First-principles data

When a neutral Mo vacancy (next to 3 S and 3 Te) in Mo2STe3 (P3m1) (24-atom cell) is calculated with hybrid DFT (HSE06) (remark: doubtful: the moment doesn't fit the electron count, so bands are partly filled on this k-mesh), the theoretical E_LUMO − E_HOMO is 0.000 eV, the net spin magnetic moment per cell is 1.5 Bohr magnetons and the largest local spin magnetic moment μ_spin is 0.438 Bohr magnetons. We ran DFT (r2SCAN) on the point defect Siᵢ× in α-trisilicon tetranitride (P31c, trigonal) (supercell of 28 atoms, under silicon-rich conditions) (remark: doubtful: it includes the strain energy of another functional's geometry) and found that its energy of formation is 6.4 eV. We ran revPBE on the point defect Cd_Li in CsLi₂Cl₃ (Cmcm, orthorhombic) (1/8 substitution) (remark: doubtful: it includes the strain energy of another functional's geometry) and found that its energy of substitution is 3.5 eV. We ran PBE+D3(BJ) on a neutral W vacancy in 2H-WSe2 (P63/mmc) (under +2.4% of biaxial strain in the (0001) plane, 24-atom cell) (remark: doubtful: the moment doesn't fit the electron count, so bands are partly filled on this k-mesh) and found that its net spin magnetic moment per cell is 1.495 Bohr magnetons and its largest local spin magnetic moment μ_spin is 0.233 Bohr magnetons. We ran MACE-MPA-0 (machine-learned potential) on a two-dimensional (2D) nanosheet of InGaSeTe (P3m1, trigonal) (1-layer-thick film) (remark: doubtful: it includes the strain energy of another functional's geometry) and found that its E_f is -0.5 eV/atom. We ran DFT (PBEsol) on the point defect Pb_Ti (site 1 of 2) in Hf₃Ti₂CN₄ (R3m, rhombohedral) (with 16.7% lead) and found that its average DOS within approximately ±0.4 eV of the Fermi level is 0.309 states/eV per atom. We ran DFT (PBE) on the point defect Hf_Nb in Ta₂NbCN₂ (P1, triclinic) (1/6 substitution) and found that its cell length a is 2.945 Å, its unit cell dimension b is 5.225 Å, its c is 5.311 Å, its average distance from the dopant site to its 6 nearest neighbors is 2.235 Å and its per-atom volume change ΔV/V_0 is 0.692 %. When the (11-20) surface of In3NAs2 (P3m1) (4.0 Å film) is calculated with DFT (PBE), the theoretical E_g (direct) is 1.503 eV. We ran DFT (PBEsol) on Pt₂GeSi (Pmn2₁, orthorhombic) and found that its average DOS within approximately ±0.4 eV of the Fermi level is 0.253 states/eV per atom. When the (110) surface of chalcopyrite Ga2PAs (I-42d) (17.7 Å film) is calculated with PBE+D3 (remark: doubtful: it includes the strain energy of another functional's geometry), the surface energy is 0.9 J/m^2. We ran DFT (PBE) on CoNiAs₂ (Pnnm, orthorhombic) and found that its cell length a is 5.012 Å, its unit cell dimension b is 6.226 Å, its c is 3.621 Å, its density ρ is 7.862 g/cm³, its average nearest-neighbor distance is 2.426 Å and its minimum nearest-neighbour distance is 2.424 Å. When a (112̄0)-oriented surface of Ge₄Si₃C (P3m1, trigonal) (d_slab = 5.7 Å) is calculated with PW91, the WF is 4.7 eV. When the (010) surface of In5GaAs6 (Cm) (6.5 Å film) is calculated with DFT (PBE), the average nearest-neighbor distance is 2.609 Å, the slab thickness d between the centres of the outermost atoms is 4.924 Å and the minimum nearest-neighbour distance is 2.532 Å. We ran SevenNet-0 (machine-learned potential) on TiVO₄ (P4̄2₁m, tetragonal) and found that its lowest ω_opt(Γ) (< 0 if imaginary) is -112.8 cm-1. When the point defect V_Te× (site 1 of 2) in Cd₅S₂SeTe₂ (Cm, monoclinic) (30-atom host supercell) is calculated with DFT (r2SCAN), the average outward displacement of the defect's nearest neighbors is -0.409 Å and the maximum change in position of a host atom is 0.688 Å. We ran vdW-DF-cx on GaAl3B2N6 (Cm) (remark: doubtful) and found that its hole conductivity effective mass (directional harmonic mean) is 0.887 mₑ. When B2 nickel monoaluminide (Pm3̄m, cubic) is calculated with revPBE, the E_f is -0.7 eV/atom. Experimentally, it has a formation enthalpy of -28.3 kcal/mol (CsCl type, 298 K). We ran HSE06@PBE on the (001) surface of moganite (SiO2) (C2/c) (3.4 Å film) and found that its theoretical E_g (direct) is 6.875 eV. Experiment gives bulk SiO2 (P42/mnm) an optical gap of 8.75 eV (single crystal, 290 K, optical absorption threshold). We ran DFT (PBEsol) on the (001) surface of Ag (Fm-3m) (6.1 Å film) and found that its WF is 4.5 eV. Experimentally, the (001) surface of Ag (Fm-3m) has a work function of 4.64 eV (fcc, single crystal, (001) face). We ran DFT (LDA) on a (112̄0)-oriented surface of NaTiAsCl (R3m, rhombohedral) (d_slab = 3.5 Å) and found that its average nearest-neighbor distance is 2.537 Å, its slab thickness d between the centres of the outermost atoms is 2.577 Å and its minimum nearest-neighbour distance is 2.411 Å. When a sheet of GeBi2Te4 (R3m) (1 layer) is calculated with hybrid DFT (HSE06) (remark: doubtful), the EA is 4.9 eV. We ran PW91 on a (112̄0)-oriented surface of Ga₂AlSb₃ (P3m1, trigonal) (d_slab = 8.8 Å) and found that its EA is 3.8 eV. When Cd3F2Br4 (I4/mmm) is calculated with DFT (PBEsol), the theoretical band gap is 1.7 eV. We ran revPBE on MgZn2O3 (Imm2) and found that its theoretical E_g (direct) is 1.569 eV. In experiments on MgZn2O3 (alloy, P63mc), the band gap is 3.99 eV (film, optical transmission). When a neutral S vacancy in Hf2SSeTe2 (P3m1) (24-atom cell) is calculated with PBE+D3(BJ), the average DOS within approximately ±0.4 eV of the Fermi level is 0.360 states/eV per atom. We ran DFT (r2SCAN) on a (001)-oriented slab of calcium molybdenum oxide (thickness ~8 Å, Se replacing the outermost O atoms) and found that its theoretical band gap is 1.2 eV. We ran DFT (LDA) on a (010)-oriented surface of In₂GaAlP₄ (Cm, monoclinic) (d_slab = 10.0 Å) and found that its ionization potential (IP) is 5.6 eV. We ran revPBE on a neutral Si vacancy (site 1 of 5) in SnSi5C6 (Cm) (36-atom cell, from the pure elements) (remark: doubtful: it includes the strain energy of another functional's geometry) and found that its energy of formation is 6.3 eV. We ran DFT (PBE) on WMoN₂ (Pmm2, orthorhombic) and found that its average DOS within approximately ±0.4 eV of the Fermi level is 0.521 states/eV per atom. When Ti2CSi (P21/m) is calculated with DFT (PBE), the volume per atom is 13 Å^3/atom. When a two-dimensional (2D) nanosheet of NiClI (R3m, rhombohedral) (thickness of 3 layers) is calculated with MS2, the largest local spin magnetic moment μ_spin is 1.516 Bohr magnetons. We ran DFT (PBEsol) on a (100)-oriented slab of TaMoGe₂Si₂ (thickness ≈ 8 Å, indices referred to the ordered cell, C substituted for the outermost Ge) and found that its average nearest-neighbor distance is 2.238 Å, its thickness between the outermost atoms is 6.464 Å and its substituent–host NN distance in the slab is 1.978 Å.